Calculated properties

compound  symmetry  case  measured  theory  remark  result
trigonal CaIn2Si2O8  P-3c1  -  -  rSCAN  doubtful: it includes the strain energy of another functional's geometry  formation energy from the elements -2.6 eV per atom
Sn2SiC  Pmm2  on the lattice of Ge2SiC  -  GGA-PBE  -  average nearest-neighbor distance 2.039 angstrom; mean distance between the Sn site and its first-shell neighbors 2.382 angstrom
β-cobalt aluminide  -  lattice parameters set to CoFe values  -  SCAN  doubtful  spin polarisation in the vicinity of the Fermi level 64.34 %
tetragonal manganese gallium nitride  P4/mmm  -  Mn3GaN (Pm-3m): volume = 11.85 Å³/atom (diffraction)  GGA-PBEsol  not the ground state  average volume per atom 10 A^3/atom
cubic Mg2AuAg  Fm-3m  (111)-plane biaxial strain: -1.5%  -  GGA-PBE  -  DOS within ~0.2 eV of E_F 0.273 states/eV per atom; ⟨v_F⟩ 12.61 10⁵ m/s; average of the two in-plane principal stresses (tension taken as positive) -2.488 GPa
tetragonal strontium hafnate  I4/mcm  -  -  MACE-MPA-0 (machine-learned potential)  -  softest optical mode frequency at q = 0 (negative if unstable) -78.78 1/cm
6H-SiC  P63mc  +0.8% biaxial strain in the (0001) plane  unstrained SiC (6H, P63mc): electron mass = 0.61 m_e  mBJ  -  conduction-band effective mass 0.54 m_0
monoclinic RuRh  C2  -  -  LAK  -  DOS within ~0.2 eV of E_F 0.927 states/eV per atom
trigonal NaCr6Ag2O12  P-3  -  -  r²SCAN  -  maximum spin magnetic moment on a single atom 2.690 μ_B
Zr3O  R32  -2% uniaxial strain along [11-20]  -  LDA  -  unit cell dimension a 5.555 angstrom; c 30.82 angstrom; density 7.115 g/cc; average nearest-neighbor distance 2.216 angstrom; minimum first-shell distance around Zr 2.206 angstrom; distance from Zr to its farthest first-shell neighbor 2.246 angstrom
trigonal Ga3Ni2  P-3m1  -  a = 4.054, c = 4.882 Å (β', trigonal or hexagonal)  GGA-PBE  -  density 7.659 g/cc; average nearest-neighbor distance 2.452 angstrom; unit cell dimension a 4.076 angstrom; c 4.919 angstrom; mean distance between the Ga site and its first-shell neighbors 2.647 angstrom
GeTiO4  F-43m  -4.5% biaxial strain in the (001) plane, other dimensions held  -  B3LYP  -  computed minimum direct energy gap 7.004 eV
fluorite-type MgF2  Fm-3m  -  MgF2 (P42/mnm): volume = 10.88 Å³/atom (diffraction)  GGA-PBEsol  -  average volume per atom 10 A^3/atom
WMoCo5Ir  Amm2  -  -  PET-OMat-S (machine-learned potential)  -  softest optical mode frequency at q = 0 (negative if unstable) 112.1 1/cm
Sc3InGaN5  Cm  -  -  r²SCAN  -  hole conductivity effective mass (directional harmonic mean) 0.528 m_0
monoclinic Y2AlBN4  Cm  P = 10 GPa  -  PBE0@PBE  -  computed energy gap 3.7 eV
Hf3NbN4  R-3m  -  -  GGA-PBE  -  formation energy from the elements -1.6 eV per atom
hexagonal Ni2In  P63/mmc  at 10 GPa  Ni2In (P63/mmc) at ambient pressure: volume = 13.56 Å³/atom (diffraction)  GGA-PBEsol  -  average volume per atom 13 A^3/atom
trigonal Co7Pd3  P3m1  +1% [1-100] uniaxial strain  -  GGA-PBEsol  -  DOS within ~0.2 eV of E_F 0.934 states/eV per atom; spin polarisation in the vicinity of the Fermi level -67.56 %; maximum spin magnetic moment on a single atom 1.892 μ_B
tetragonal Fe2Co5Ni  P4/mmm  -1% [001] uniaxial strain  -  GGA-PBEsol  -  unit cell dimension a 2.453 angstrom; c 13.99 angstrom; density 9.169 g/cc; average nearest-neighbor distance 2.443 angstrom; minimum first-shell distance around Ni 2.446 angstrom; distance from Ni to its farthest first-shell neighbor 2.453 angstrom
hexagonal Ca5ZnO6  P-6m2  -  -  GGA-PBE  -  conduction-band effective mass 0.50 m_0
hexagonal Na6CSe  P-6m2  -  -  GGA-PBE  -  DOS within ~0.2 eV of E_F 0.219 states/eV per atom
WGe2  I4/mmm  at 1.5 GPa  -  GGA-PBEsol  -  softest optical mode frequency at q = 0 (negative if unstable) 173.8 1/cm
hexagonal Hf3Ru3As2P  P-6  -  -  GGA-PBEsol  -  formation energy from the elements -0.9 eV per atom
ε-iron monosilicide  -  -1.5% [111] uniaxial strain  -  SevenNet-0 (machine-learned potential)  -  E_strained − E_unstrained 1.422 meV atom⁻¹; axial stress under uniaxial loading (tensile positive) -2.772 GPa
HfSSe  -  2D sheet  -  HSE06@PBE  -  computed minimum direct energy gap 1.718 eV
cubic LiPdAl2  Fm-3m  -  volume = 13.81 Å³/atom (diffraction)  GGA-PBE  -  average volume per atom 14 A^3/atom
rhombohedral AuAlTe2  R-3m  -  -  r²SCAN  doubtful: it includes the strain energy of another functional's geometry  formation energy from the elements -0.2 eV per atom
Ag3Au5  I4/mmm  -  -  EAM (force field)  -  isotropic shear modulus μ (Hill approximation) 33.71 GPa; Young's modulus E in the Hill approximation 93.97 GPa; elastic stiffness constant C11 212.1 GPa; elastic stiffness constant C12 104.2 GPa; elastic stiffness constant C13 133.2 GPa; elastic stiffness constant C33 165.5 GPa
yuanjiangite (AuSn)  -  +3% [0001]/[11-20] shear strain  -  WC  -  DOS within ~0.2 eV of E_F 0.323 states/eV per atom; ⟨v_F⟩ 11.29 10⁵ m/s
SnZn3O4  P3m1  at 4 GPa  -  GGA-PBEsol  -  average volume per atom 13 A^3/atom
cubic NiFe  Pm-3m  -  Fe0.5Ni0.5 (alloy, Fm-3m): ordered moment = 2.6 μB (for Fe, neutron diffraction and magnetometry)  GGA-PBE  -  DOS within ~0.2 eV of E_F 1.576 states/eV per atom; ⟨v_F⟩ 2.450 10⁵ m/s; spin polarisation in the vicinity of the Fermi level -81.58 %; maximum spin magnetic moment on a single atom 2.790 μ_B; total energy with respect to the CuPt structure type 78.98 meV atom⁻¹